First-principles data

According to PBEsol, trigonal KAcFeH6 in #156 has a Hill-averaged shear modulus GH of 25.21 GPa, a Hill Young's modulus EH of 62.40 GPa, an elastic modulus C11 of 117.9 GPa, an elastic modulus C12 of 34.17 GPa and an elastic modulus C13 of 12.95 GPa. At the SevenNet-0 (machine-learned potential) level, trigonal BaMnO2 in #152 shows a Hill-averaged shear modulus GH of 22.98 GPa, a Hill Young's modulus EH of 61.75 GPa, an elastic modulus C11 of 93.19 GPa, an elastic modulus C12 of 49.96 GPa, an elastic modulus C13 of 51.21 GPa and an elastic modulus C33 of 101.8 GPa. At the r2SCAN level, Ga4In3N7 in R3m shows a Hill-averaged shear modulus GH of 76.28 GPa, a Hill Young's modulus EH of 198.2 GPa, an elastic modulus C11 of 282.1 GPa, an elastic modulus C12 of 104.8 GPa and an elastic modulus C13 of 90.32 GPa. According to SevenNet-l3i5 (machine-learned potential), rhombohedral Pt2Ag3 in #166 has a Hill-averaged shear modulus GH of 38.88 GPa, a Hill Young's modulus EH of 107.0 GPa, an elastic modulus C11 of 244.5 GPa, an elastic modulus C12 of 125.8 GPa, an elastic modulus C13 of 90.56 GPa and an elastic modulus C33 of 199.6 GPa. At the PET-OMat-S (machine-learned potential) level, tetragonal Sc2PdAu in #123 shows a Hill-averaged shear modulus GH of 29.84 GPa, a Hill Young's modulus EH of 81.83 GPa, an elastic modulus C11 of 127.6 GPa, an elastic modulus C12 of 91.60 GPa, an elastic modulus C13 of 96.19 GPa and an elastic modulus C33 of 127.8 GPa. At the SevenNet-l3i5 (machine-learned potential) level, cubic Cs3SO4F in #215 shows a Hill-averaged shear modulus GH of 11.50 GPa, a Hill Young's modulus EH of 29.69 GPa, an elastic modulus C11 of 37.91 GPa, an elastic modulus C12 of 16.54 GPa, an elastic modulus C44 of 12.07 GPa and a νH of 0.291. According to MACE-MPA-0 (machine-learned potential), hexagonal BaRu3Cu2 in #191 has a Hill-averaged shear modulus GH of 42.98 GPa, a Hill Young's modulus EH of 114.2 GPa, an elastic modulus C11 of 151.5 GPa, an elastic modulus C12 of 91.03 GPa, an elastic modulus C13 of 84.47 GPa and an elastic modulus C33 of 177.2 GPa. According to AM05, tetragonal Rb2SBr4 in #139 has a Hill-averaged shear modulus GH of 4.58 GPa, a Hill Young's modulus EH of 11.49 GPa, an elastic modulus C11 of 14.19 GPa, an elastic modulus C12 of 3.82 GPa and an elastic modulus C13 of 4.65 GPa. According to SevenNet-0+D3(BJ) (machine-learned potential), PdO2F2 in P-1 has a Hill-averaged shear modulus GH of 13.03 GPa, a Hill Young's modulus EH of 35.21 GPa and a νH of 0.351. According to PET-OMat-S (machine-learned potential), fergusonite lutetium niobate (on the lattice of DyNbO4) has a Hill-averaged shear modulus GH of 47.34 GPa, a Hill Young's modulus EH of 124.9 GPa, a νH of 0.319, a longitudinal sound velocity vl (polycrystalline) of 4.962 km s⁻¹, a polycrystalline transverse sound velocity of 2.559 km s⁻¹ and an elastic Debye temperature θD of 365.6 K. According to PET-MAD-S 1.6 (machine-learned potential), Rb2CaHgF6 in Fm-3m has a Hill-averaged shear modulus GH of 19.01 GPa, a Hill Young's modulus EH of 51.22 GPa, an elastic modulus C11 of 96.16 GPa, an elastic modulus C12 of 35.65 GPa, an elastic modulus C44 of 13.80 GPa and a νH of 0.347. According to LDA, LiTiRhSn in F-43m has a Hill-averaged shear modulus GH of 69.21 GPa, a Hill Young's modulus EH of 180.2 GPa, an elastic modulus C11 of 208.8 GPa, an elastic modulus C12 of 122.7 GPa and an elastic modulus C44 of 95.18 GPa. At the MACE-MPA-0 (machine-learned potential) level, Ag3PSe4 in P-43m shows a Hill-averaged shear modulus GH of 10.25 GPa, a Hill Young's modulus EH of 28.43 GPa, an elastic modulus C11 of 52.02 GPa, an elastic modulus C12 of 37.04 GPa, an elastic modulus C44 of 12.65 GPa and a νH of 0.387. At the PBEsol level, rhombohedral TlRhS2 in #160 shows a Hill-averaged shear modulus GH of 24.86 GPa, a Hill Young's modulus EH of 66.71 GPa, an elastic modulus C11 of 125.3 GPa, an elastic modulus C12 of 57.90 GPa, an elastic modulus C13 of 49.00 GPa and an elastic modulus C33 of 85.65 GPa. At the MACE-MPA-0 (machine-learned potential) level, tetragonal SrAg4Ge3 in #123 shows a Hill-averaged shear modulus GH of 22.10 GPa, a Hill Young's modulus EH of 59.12 GPa, an elastic modulus C11 of 100.2 GPa, an elastic modulus C12 of 30.75 GPa, an elastic modulus C13 of 48.09 GPa and an elastic modulus C33 of 92.76 GPa. At the MACE-MPA-0 (machine-learned potential) level, Ta2Re4Mo in C2/m shows a Hill-averaged shear modulus GH of 115.4 GPa, a Hill Young's modulus EH of 309.8 GPa, a νH of 0.342, a longitudinal sound velocity vl (polycrystalline) of 5.173 km s⁻¹, a polycrystalline transverse sound velocity of 2.536 km s⁻¹ and an elastic Debye temperature θD of 337.2 K. At the SevenNet-l3i5 (machine-learned potential) level, rhombohedral Ti2NbCo6Ni3 in #160 shows a Hill-averaged shear modulus GH of 56.41 GPa, a Hill Young's modulus EH of 153.4 GPa, an elastic modulus C11 of 266.6 GPa, an elastic modulus C12 of 154.9 GPa, an elastic modulus C13 of 130.6 GPa and an elastic modulus C33 of 273.8 GPa. At the PET-OMat-S (machine-learned potential) level, orthorhombic InB4Sb5 in #44 shows a Hill-averaged shear modulus GH of 51.19 GPa, a Hill Young's modulus EH of 125.6 GPa, a νH of 0.227, a theoretical Vickers hardness (Hv, empirical model) of 7.729 GPa, a longitudinal sound velocity vl (polycrystalline) of 4.898 km s⁻¹ and a polycrystalline transverse sound velocity of 2.910 km s⁻¹. At the PBEsol level, tetragonal ZnHg4Se2Te3 in #119 (on the lattice of CdHg4Se2Te3) shows a Hill-averaged shear modulus GH of 16.03 GPa, a Hill Young's modulus EH of 42.19 GPa, an elastic modulus C11 of 64.50 GPa, an elastic modulus C12 of 18.73 GPa, an elastic modulus C13 of 31.83 GPa and an elastic modulus C33 of 50.01 GPa. At the PET-MAD-S 1.6 (machine-learned potential) level, hexagonal Nb4PbGaC2 in #187 shows a Hill-averaged shear modulus GH of 70.37 GPa, a Hill Young's modulus EH of 182.7 GPa, an elastic modulus C11 of 232.8 GPa, an elastic modulus C12 of 94.39 GPa, an elastic modulus C13 of 118.1 GPa and an elastic modulus C33 of 231.2 GPa. In the lab, GeSe2 (amorphous) shows a shear modulus of 10 GPa and a Young's modulus of 27.5 GPa. According to PBEsol, cristobalite-like germanium diselenide in #122 has a Hill-averaged shear modulus GH of 11.18 GPa, a Hill Young's modulus EH of 27.83 GPa, an elastic modulus C11 of 34.84 GPa, an elastic modulus C12 of -0.81 GPa and an elastic modulus C13 of 20.85 GPa. At the EAM (force field) level, tetragonal Pt2PdFe9 in #123 shows a Hill-averaged shear modulus GH of 33.04 GPa, a Hill Young's modulus EH of 92.36 GPa, an elastic modulus C11 of 177.1 GPa, an elastic modulus C12 of 136.6 GPa, an elastic modulus C13 of 148.2 GPa and an elastic modulus C33 of 148.3 GPa. At the r2SCAN level, orthorhombic MgAl2Te4 in #40 (on the lattice of MgGa2Te4) shows a Hill-averaged shear modulus GH of 16.31 GPa, a Hill Young's modulus EH of 41.59 GPa, a νH of 0.275, a longitudinal sound velocity vl (polycrystalline) of 3.507 km s⁻¹ and a polycrystalline transverse sound velocity of 1.954 km s⁻¹. According to PET-OMat-S (machine-learned potential), tetragonal LiY2Cu2 in #127 has a Hill-averaged shear modulus GH of 15.09 GPa, a Hill Young's modulus EH of 41.58 GPa, an elastic modulus C11 of 66.77 GPa, an elastic modulus C12 of 54.51 GPa, an elastic modulus C13 of 46.29 GPa and an elastic modulus C33 of 80.64 GPa. At the MACE-MPA-0 (machine-learned potential) level, Pr2HfN2S2 in I4/mmm shows a Hill-averaged shear modulus GH of 58.62 GPa, a Hill Young's modulus EH of 148.6 GPa, an elastic modulus C11 of 222.3 GPa, an elastic modulus C12 of 78.23 GPa, an elastic modulus C13 of 44.66 GPa and an elastic modulus C33 of 186.6 GPa. According to MACE-MPA-0+D3(BJ) (machine-learned potential), monoclinic YScN2 in #5 has a Hill-averaged shear modulus GH of 149.0 GPa, a Hill Young's modulus EH of 356.2 GPa, a νH of 0.195, a longitudinal sound velocity vl (polycrystalline) of 8.697 km s⁻¹, a polycrystalline transverse sound velocity of 5.351 km s⁻¹ and an elastic Debye temperature θD of 749.3 K. In the lab, SnO2 (P42/mnm) shows a shear modulus of 101 GPa (single crystal, Voigt-Reuss-Hill average of ultrasonic elastic constants) and a Young's modulus of 236 GPa (298 K). At the MACE-MPA-0 (machine-learned potential) level, tetragonal tin dioxide in #122 shows a Hill-averaged shear modulus GH of 9.32 GPa, a Hill Young's modulus EH of 24.53 GPa, an elastic modulus C11 of 43.90 GPa, an elastic modulus C12 of 5.40 GPa, an elastic modulus C13 of 18.63 GPa and an elastic modulus C33 of 26.89 GPa. At the PBEsol level, rhombohedral Mg2ScBiO6 in #146 shows a Hill-averaged shear modulus GH of 79.44 GPa, a Hill Young's modulus EH of 201.9 GPa, an elastic modulus C11 of 263.2 GPa, an elastic modulus C12 of 109.4 GPa and an elastic modulus C13 of 89.36 GPa. At the SevenNet-0 (machine-learned potential) level, RbGeBi in P63mc shows a Hill-averaged shear modulus GH of 7.96 GPa, a Hill Young's modulus EH of 20.57 GPa, an elastic modulus C11 of 28.42 GPa, an elastic modulus C12 of 12.58 GPa, an elastic modulus C13 of 9.57 GPa and an elastic modulus C33 of 28.25 GPa. According to PET-OMat-S (machine-learned potential), trigonal Nb3CrAl2B2 in #156 has a Hill-averaged shear modulus GH of 94.13 GPa, a Hill Young's modulus EH of 232.3 GPa, an elastic modulus C11 of 246.3 GPa, an elastic modulus C12 of 85.02 GPa, an elastic modulus C13 of 101.0 GPa and an elastic modulus C33 of 245.2 GPa. At the PET-OMat-S (machine-learned potential) level, rhombohedral InGa6Sb4As3 in #160 shows a Hill-averaged shear modulus GH of 27.00 GPa, a Hill Young's modulus EH of 67.85 GPa, an elastic modulus C11 of 83.68 GPa, an elastic modulus C12 of 28.08 GPa, an elastic modulus C13 of 24.03 GPa and an elastic modulus C33 of 98.56 GPa. According to PBEsol, KLaO2 in P63/mmc (at 10 GPa) has a Hill-averaged shear modulus GH of 45.32 GPa, a Hill Young's modulus EH of 120.0 GPa, an elastic modulus C11 of 210.4 GPa, an elastic modulus C12 of 101.0 GPa and an elastic modulus C13 of 72.89 GPa.